First-principles data

MgIn2SnP4 (P-42m) / r2SCAN+rVV10 with independent particles and r2SCAN+rVV10's gap / ε_∞ (IPA): 9.45 / polarization anisotropy of the absorption onset: 0.03 eV
Sb2AsS2 (C2/m) / r2SCAN+rVV10 / atomic volume: 24.5 Å³ per atom; vs experiment: volume 24.04 Å³/atom (diffraction)
BaZnSb8 (P4/nmm), wavelength: 633, thickness: 10 / PBEsol, from the optical spectrum / plasma frequency of the conduction electrons: 6.31 eV
LiSi2P5 (C2/m) / r2SCAN+rVV10 / atomic volume: 20.3 Å³ per atom